DFT results

PBE+D3(BJ) gives IrTe2 (iridium ditelluride) (P-3m1) a V/N of 23.7 Å³/atom. As measured, IrTe2 (C2) has a volume of 23.77 Å³/atom (100 K, diffraction).
r2SCAN gives WC-type niobium nitride (+1% [1-100] uniaxial strain) a V/N of 11.1 Å³/atom. Measurements on unstrained NbN (P-6m2) find a volume of 10.44 Å³/atom (diffraction).